Computed values

| Formula | Space group | System | Method | Remark | Result | measured |
|---|---|---|---|---|---|---|
| HfNbO8Ti2 | No. 35 | - | GGA-PBE | - | net magnetization 0.07 μ_B/atom | - |
| As4LaSr2Ta | No. 12 | uniaxial [010] strain of +1% | GGA-PBE | - | theoretical band gap Eg 0.00 eV | - |
| HfO6SnZn2 | No. 146 | - | GGA-PBEsol | - | Hill-averaged shear modulus GH 78.82 GPa; Young's modulus E in the Hill approximation 207.0 GPa; elastic stiffness c11 313.7 GPa; elastic stiffness c12 148.3 GPa; elastic stiffness c13 125.4 GPa | - |
| GeSc4Te7 | No. 164 | - | rev-vdW-DF2 | - | theoretical direct band gap 0.988 eV | - |
| LaP2Pd2 | No. 139 | - | LDA | - | density of states N(E) averaged over approximately EF ± 0.2 eV 0.303 states/eV per atom | - |
| Ba2MnMoO6 | No. 225 | pressurized to 4 GPa | LDA | - | density of states N(E) averaged over approximately EF ± 0.2 eV 0.343 states/eV per atom; spin polarization near the Fermi level 18.99 %; highest spin moment of any atom 3.561 Bohr magnetons | Ba2MnMoO6 (Fm-3m) at ambient pressure: ordered moment 3.87 μB (for Mn, 1.5 K, neutron powder diffraction) |
| O4RuTi | No. 113 | - | GGA-PBE | - | lowest zone-centre optic mode frequency (negative when imaginary) 96.88 cm⁻¹ | - |
| As2Br2HgIn2 | No. 5 | strained +1.12% in shear between [001] and [010] | PW91 | - | hole effective mass (harmonic mean over directions) 0.643 m_e; ΔE vs. the undeformed cell 0.154 meV atom⁻¹; τ_shear 0.132 GPa | - |
| HfO6SnSr2 | No. 12 | pressurized to 4.5 GPa | GGA-PBE | - | theoretical direct band gap 4.200 eV | - |
| α-BeO4S | - | uniaxial [110] strain of -3% | HSE06+D3(BJ) | - | theoretical band gap Eg 9.08 eV | - |
| Bi2MgNi2Ti | No. 160 | - | GGA-PBEsol | doubtful: the gap is so narrow that the bands may be crossed or inverted | theoretical direct band gap 0.463 eV | - |
| RuCoNi | C2/m | +3% uniaxial strain along [010], other dimensions held | r²SCAN | - | net magnetization 1.07 μ_B/atom | - |
| ZnGeAs2 | R3m | - | PET-OMAD-S (machine-learned potential) | - | cell volume per atom 22.6 Å^3/atom | ZnGeAs2 (I-42d): volume 22.40 Å³/atom (diffraction) |
| ordered Ba0.5Sr0.5HfO3 | No. 225 | - | GGA-PBEsol | - | D_calc 8.012 g/cm³; average distance from each atom to its closest neighbor 2.234 Å; lattice parameter along the a axis 8.252 Å; mean bond length between the Hf site and its 6 nearest neighbours 2.063 Å | - |
| MnNi | No. 166 | -3% isotropic strain within the (0001) plane | LDA | - | lattice parameter along the a axis 2.328 Å; cell parameter along the c axis 12.24 Å; D_calc 9.849 g/cm³; average distance from each atom to its closest neighbor 2.328 Å; smallest first-neighbour distance of manganese 2.328 Å; maximum first-shell bond length around manganese 2.444 Å | - |
| C2TaTi | No. 123 | - | PET-OMat-S (machine-learned potential) | - | lowest zone-centre optic mode frequency (negative when imaginary) 234.6 cm⁻¹ | - |
| low cristobalite (O2Si) | - | - | non-SCC DFTB (tight binding) | - | cell volume per atom 13.5 Å^3/atom | volume 14.40 Å³/atom (338 K, diffraction) |
| MgZn7O8 | Pm | +1.6% uniaxial strain along [010], other dimensions held | HSE06+D4 | - | theoretical direct band gap 2.619 eV | - |
| BiLi6Sb | No. 166 | - | PET-OMAD-S+D3(BJ) (machine-learned potential) | - | cell volume per atom 16.2 Å^3/atom | - |
| Ge2IrNi | No. 31 | +2% (001) biaxial strain, out-of-plane dimension fixed | GGA-PBEsol | - | average distance from each atom to its closest neighbor 2.422 Å; smallest first-neighbour distance of germanium 2.419 Å; maximum first-shell bond length around germanium 2.608 Å | - |
| B3N4Sb | No. 25 | - | LDA | doubtful: it includes the strain energy of another functional's geometry | E_form -0.18 eV/atom | - |
| ordered Zr0.5Ti0.5O2 | No. 119 | +1% isotropic strain within the (001) plane | r²SCAN | - | effective mass of electrons 0.80 m_e | - |
| anatase (O2Ti) | - | - | GGA-PBE | - | average high-frequency dielectric constant 6.603; polarization-averaged long-wavelength refractive index 2.570; birefringence (ne − no) -0.111 | electronic permittivity 6.25 (anatase, at 600 nm), refractive index 2.52 (anatase, powder, pigment), size of the birefringence 0.073 (anatase, at 589 nm, uniaxial negative) |
| Al2Ga2O8Sn | No. 12 | - | MACE-MPA-0 (machine-learned potential) | - | bulk modulus 153 GPa | - |